DFT results

Calculations on TiMo2AlC2 (P63/mmc) with DFT-PBEsol (remark: without LO-TO splitting) yield a highest phonon wavenumber at q = 0 (without LO–TO splitting) of 727 1/cm. As measured, it has a highest zone-centre phonon of 704.2 cm⁻¹ (powder, Raman). With PET-OMAD-S (machine-learned potential), we obtain for Si (Ia-3) (at 6 GPa) (remark: without LO-TO splitting) a highest phonon wavenumber at q = 0 (without LO–TO splitting) of 510 1/cm. When Si (diamond, Fd-3m) at ambient pressure is measured, the highest zone-centre phonon is 520.2 cm⁻¹ (single crystal, 298 K, Raman scattering). With optB86b-vdW, we obtain for TeSe2 (C2/m) (-1% uniaxial strain along [001]) (remark: doubtful: it relaxed to a cell whose proportions differ from the given one's by over 8%; without LO-TO splitting) a highest phonon wavenumber at q = 0 (without LO–TO splitting) of 175 1/cm. With PBEsol0, we obtain for rhombohedral Al4C3 (R-3m) (remark: without LO-TO splitting) a highest phonon wavenumber at q = 0 (without LO–TO splitting) of 901 1/cm. In experiments on it, the highest zone-centre phonon is 864 cm⁻¹ (the highest of six Raman-active modes, at room temperature, by Raman spectroscopy, on a powder). With r2SCAN+D3(BJ), we obtain for MgGeP2O8 (C2/m) (-1% uniaxial strain along [001]) (remark: without LO-TO splitting) a highest phonon wavenumber at q = 0 (without LO–TO splitting) of 1259 1/cm. Calculations on In6NP4As (P3m1) with optPBE-vdW (remark: without LO-TO splitting) yield a highest phonon wavenumber at q = 0 (without LO–TO splitting) of 461 1/cm. Calculations on AgAu (Pmma) (on the lattice of PdAu) with DFT-PBEsol (remark: without LO-TO splitting) yield a highest phonon wavenumber at q = 0 (without LO–TO splitting) of 198 1/cm. Calculations on α-ThSi2-type LaSi2 (I41/amd) with DFT-HSE06 (remark: without LO-TO splitting) yield a highest phonon wavenumber at q = 0 (without LO–TO splitting) of 453 1/cm. With DFT-PBEsol, we obtain for NbMoCN (R3m) (at 5 GPa) (remark: without LO-TO splitting) a highest phonon wavenumber at q = 0 (without LO–TO splitting) of 728 1/cm. With DFT-PBEsol, we obtain for ordered CuInS0.5Te1.5 (C2) (remark: without LO-TO splitting) a highest phonon wavenumber at q = 0 (without LO–TO splitting) of 293 1/cm. Calculations on Pb2Fe2OS2F2 (I4/mmm) with PET-OMat-S (machine-learned potential) (remark: without LO-TO splitting) yield a highest phonon wavenumber at q = 0 (without LO–TO splitting) of 519 1/cm. Calculations on Ta2NbRh (P4/mmm) with DFT-HSE06 (remark: without LO-TO splitting) yield a highest phonon wavenumber at q = 0 (without LO–TO splitting) of 249 1/cm. Calculations on Sr2CaO3 (P-3m1) (+1% biaxial strain in the (0001) plane, other dimensions held) with PET-OMat-S (machine-learned potential) (remark: without LO-TO splitting) yield a highest phonon wavenumber at q = 0 (without LO–TO splitting) of 439 1/cm. With SevenNet-l3i5 (machine-learned potential), we obtain for KRbO (P4/nmm) (remark: without LO-TO splitting) a highest phonon wavenumber at q = 0 (without LO–TO splitting) of 333 1/cm. With MACE-MPA-0 (machine-learned potential), we obtain for Cu3S2 (R32) (remark: without LO-TO splitting) a highest phonon wavenumber at q = 0 (without LO–TO splitting) of 278 1/cm. Calculations on ordered PbSnSe0.5Te1.5 (R3m) with DFT-HSE06 (remark: without LO-TO splitting) yield a highest phonon wavenumber at q = 0 (without LO–TO splitting) of 142 1/cm. With DFT-r2SCAN, we obtain for La2YO3 (P-3m1) (-1.2% biaxial strain in the (0001) plane) (remark: without LO-TO splitting) a highest phonon wavenumber at q = 0 (without LO–TO splitting) of 393 1/cm. With SevenNet-l3i5 (machine-learned potential), we obtain for VNi (P2_1/m) (-0.8% uniaxial strain along [010]) (remark: without LO-TO splitting) a highest phonon wavenumber at q = 0 (without LO–TO splitting) of 281 1/cm. With r2SCAN+D3(BJ), we obtain for HfPtS2Se2 (P-3m1) (remark: without LO-TO splitting) a highest phonon wavenumber at q = 0 (without LO–TO splitting) of 324 1/cm. With DFT-PBEsol, we obtain for Au2In3Ag (R3m) (remark: without LO-TO splitting) a highest phonon wavenumber at q = 0 (without LO–TO splitting) of 150 1/cm. Calculations on Cs2KMoBrF5 (I4mm) (+1.5% biaxial strain in the (001) plane) with CHGNet 0.3.0+D3(BJ) (machine-learned potential) (remark: without LO-TO splitting) yield a highest phonon wavenumber at q = 0 (without LO–TO splitting) of 472 1/cm. Calculations on TaCuGe2 (P4/nmm) with PET-OMat-S (machine-learned potential) (remark: without LO-TO splitting) yield a highest phonon wavenumber at q = 0 (without LO–TO splitting) of 231 1/cm. Calculations on ordered CdS0.75Te0.25 (Cm) with PET-OMAD-S (machine-learned potential) (remark: without LO-TO splitting) yield a highest phonon wavenumber at q = 0 (without LO–TO splitting) of 278 1/cm. Calculations on BaPt2Zn2 (I4/mmm) (at 3 GPa) with HISS (remark: without LO-TO splitting) yield a highest phonon wavenumber at q = 0 (without LO–TO splitting) of 177 1/cm.